VMnIrNi (Pmmm)
functional: N12
remark: doubtful
calculated E_gap: 0.00 eV

O₆ScY₃ (R3, no. 146), -1.6% uniaxial strain along [0001]
functional: r2SCAN+D3(BJ)-ATM
calculated minimum direct band gap: 5.067 eV

Al₂Pd (Fm3̄m, no. 225), -0.5% biaxial strain in the (110) plane
functional: r2SCAN
V/N: 17.1 Å³ per atom

MoPtTi (Cmmm)
functional: SevenNet-l3i5 (machine-learned potential)
remark: doubtful: it relaxed to a cell whose proportions differ from the given one's by over 8%
V/N: 15.7 Å³ per atom

Ga2AlBP3Sb (P3m1), -0.75% biaxial strain in the (0001) plane
functional: r2SCAN
V/N: 19.8 Å³ per atom

Cs2SiH6 (Fm-3m), +2% uniaxial strain along [001]
functional: PET-OMAD-S (machine-learned potential)
energy relative to the unstrained structure: 0.379 meV atom⁻¹
uniaxial stress (+ tensile, − compressive): 0.387 GPa

C₈O₄Se₂ (Pca2₁, no. 29)
functional: rVV10
calculated minimum direct band gap: 1.339 eV

Ba2AlBiO6 (Fm-3m)
functional: SevenNet-0 (machine-learned potential)
bulk modulus B: 123 GPa

C₁₆H₄Cl₄N₄ (P1̄, no. 2), -0.5% biaxial strain in the (010) plane
functional: rVV10
remark: doubtful
directionally averaged hole effective mass (harmonic mean): 1.262 m0

Co2FeNi3 (P4/mmm)
functional: mBEEF
remark: doubtful: it includes the strain energy of another functional's geometry
E_f: -0.07 eV/atom

InNiPd₃Sc (R3m, no. 160)
functional: r2SCAN
DOS near E_F (about ±0.2 eV): 0.585 states/eV per atom

Co₂NiPdPt₂ (P4mm, no. 99), +1.5% biaxial strain in the (001) plane, other dimensions held
functional: LDA
DOS near E_F (about ±0.2 eV): 1.224 states/eV per atom
spin polarisation in the vicinity of the Fermi level: -58.11 %
maximum site-projected spin moment: 1.890 Bohr magnetons

AlCoGaSc (Cmc2₁, no. 36)
functional: PBEsol+DMFT
calculated E_gap: 0.00 eV

AgAuGa₂Se₄ (Ama2, no. 40)
functional: optPBE-vdW
remark: doubtful: it includes the strain energy of another functional's geometry
relative energy vs. I4̄ ordering: 53.22 meV atom⁻¹

RhSn₂ (Cmce, no. 64), -1% uniaxial strain along [100]
functional: PET-MAD-S 1.6 (machine-learned potential)
V/N: 20.3 Å³ per atom
expt.: unstrained RhSn2 (I4/mcm): volume 19.25 Å³/atom (diffraction)

Ru₃V₂Y (P4/mmm, no. 123), at 3 GPa
functional: PBEsol
DOS near E_F (about ±0.2 eV): 0.889 states/eV per atom

In5P4Sb (I-4m2)
functional: r2SCAN
cell length a: 4.270 angstrom
unit-cell edge length c: 30.12 angstrom
volumetric mass density: 4.957 g/cc
avg. NN distance r_NN: 2.595 angstrom
shortest Sb–X distance (X in the first shell): 2.769 angstrom
longest Sb–X distance (X = first-shell neighbor): 2.769 angstrom

Ni₂Sn₂Sr (I4/mmm, no. 139)
functional: r2SCAN
DOS near E_F (about ±0.2 eV): 0.612 states/eV per atom

AsHg₃I₃ (Pm, no. 6)
functional: PET-OMAD-S (machine-learned potential)
bulk modulus B: 14 GPa

CaIr₄La₂Mg₃ (C222, no. 21)
functional: HSE06
DOS near E_F (about ±0.2 eV): 0.351 states/eV per atom

GaLiPtTi (P4̄3m, no. 215)
functional: WC
DOS near E_F (about ±0.4 eV): 0.438 states/eV per atom
relative energy vs. F4̄3m ordering: 250.5 meV atom⁻¹

Co₇Ga (I4/mmm, no. 139)
functional: r2SCAN
remark: doubtful
elastic stiffness c44: 145.8 GPa
isotropic Poisson ratio (VRH): 0.303
isotropic aggregate V_P: 5.893 km s⁻¹
transverse acoustic velocity v_T in polycrystalline form: 3.131 km s⁻¹
Θ_D (elastic): 465.3 K

CsH₅Rb₄ (R3̄m, no. 166)
functional: DD-r2SCANH
calculated E_gap: 5.07 eV

FeGe2 (I4/mcm), +2% uniaxial strain along [100]
functional: r2SCAN
spin polarisation in the vicinity of the Fermi level: -5.09 %
maximum site-projected spin moment: 2.078 Bohr magnetons
energy relative to the unstrained structure: 3.781 meV atom⁻¹
uniaxial stress (+ tensile, − compressive): 4.402 GPa
expt.: unstrained FeGe2 (I4/mcm): ordered moment 1.2 μB (for Fe)